PBE0 run on c-BP finished: computed direct band gap = 5.054 eV [experimental value: BP (F-43m): smallest direct gap 4.25 eV (film, photo- and electroreflectance)]
HSE06@PBE run on PbF2 [Fm-3m, No. 225], +4.5% shear, axes [110] and [001] finished: computed direct band gap = 5.883 eV [experimental value: unstrained PbF2 (cubic, Fm-3m): band gap 5.0 eV]
PBE run on GeSi7 [P-43m, No. 215], -2.4% (001) biaxial strain finished: computed direct band gap = 0.222 eV
PBEsol run on defect chalcopyrite CdGa2S4 finished: computed direct band gap = 2.184 eV [experimental value: smallest direct gap 3.44 eV (direct, optical absorption)]
PBE run on Al3PAs2 [Imm2, No. 44], keeping the Ga3PAs2 lattice finished: computed direct band gap = 1.647 eV
AM05 run on Ba3PbNb2O9 [P63/mmc], +0.5% biaxial strain in the (0001) plane finished: computed direct band gap = 2.863 eV
rVV10 run on Sn2Ge2SSe3, two-dimensional crystal finished: computed direct band gap = 1.049 eV
HSE06@PBE run on Mg3Y2As4 [P-43m], +0.75% biaxial strain in the (001) plane finished: computed direct band gap = 2.353 eV
SCAN run on orthorhombic perovskite ScAlO3, -1.2% (001) biaxial strain finished: computed direct band gap = 5.309 eV
GW (G0W0@PBE) run on VSbO5 [Amm2, No. 38], +6.75% shear, axes [001] and [010] finished: computed direct band gap = 2.692 eV
HSE06 run on ScGe2SbSe5, two-dimensional crystal, under an in-plane biaxial strain of +3% finished: computed direct band gap = 0.947 eV
HSE06 run on NaCuH2S2 [Pccm, No. 49] finished: computed direct band gap = 2.984 eV
GLLB-SC run on CaBe2CS [P3m1] finished: computed direct band gap = 3.451 eV
PBEsol run on inverse perovskite Sr3NSb finished: computed direct band gap = 0.184 eV [experimental value: optical gap 1.15 eV (at an unstated temperature, by diffuse reflectance, on a powder)]
HSE03 run on Te3O4 [Pmmm, No. 47], under 2 GPa finished: computed direct band gap = 0.885 eV
MS2 run on MgSn5O6 [P4mm, No. 99], +1.6% equibiaxial strain in (001), other strain components zero finished: computed direct band gap = 1.429 eV
PBE run on HfTiZr2S8 [C222, No. 21] finished: computed direct band gap = 0.158 eV
PBEsol run on ScZnInO4 [R3m, No. 160], +4.5% shear, axes [0001] and [1-100] finished: computed direct band gap = 1.622 eV
GW (G0W0@LDA) run on MgZrCSe [P3m1] finished: computed direct band gap = 1.617 eV
GW (G0W0@PBE) run on rock-salt PbS, +2.4% uniaxial deformation along [001] finished: computed direct band gap = 0.669 eV [experimental value: unstrained PbS (rocksalt, Fm-3m): smallest direct gap 0.41 eV (300 K)]
PBEsol run on KLaTi2O6 [Amm2, No. 38] finished: computed direct band gap = 2.076 eV
revPBE run on Hf2ZrTiO8 [P-4m2], +1.6% biaxial strain in the (001) plane finished: computed direct band gap = 2.508 eV
RPBE run on CdZnS2 [P-4m2, No. 115] finished: computed direct band gap = 1.548 eV
rev-vdW-DF2 run on Cu2InGaTe4 [I-4, No. 82] finished: computed direct band gap = 0.156 eV [experimental value: Cu2InGaTe4 (alloy, I-42d): band gap 1.27 eV (film, optical absorption)]